Computed values

Formula & Space group & System & Theory & Theoretical electronic band gap [eV] & lab value \\
\hline
LiF (lithium fluoride) & - & - & rev-vdW-DF2 & 9.08 & band gap = 13.6 eV (NaCl structure) \\
LiBaB9O15 & R-3c & - & PBE0 & 8.17 & - \\
1T-titanium(IV) selenide & P$\bar{3}$m1 & - & vdW-DF-cx & 0.00 & band gap = 0.07 eV \\
YSAG (yttrium scandium aluminium garnet) & - & - & revPBE & 4.38 & band gap = 6.0 eV (garnet, 298 K) \\
Er$_{2}$CdS$_{4}$ spinel & - & on the r2SCAN structure & r²SCAN+U, with Er³⁺ and U = 5 eV & 1.44 & optical gap = 1.8 eV (spinel, approximate, optical absorption) \\
TiNiSb & F$\bar{4}$3m & - & DFT (PBEsol) & 0.00 & - \\
Ba2TiO4 & P21/c & - & revPBE & 4.31 & - \\
CeVO4 & I41/amd & - & r²SCAN0 & 3.33 & band gap = 1.8 eV (powder, diffuse reflectance) \\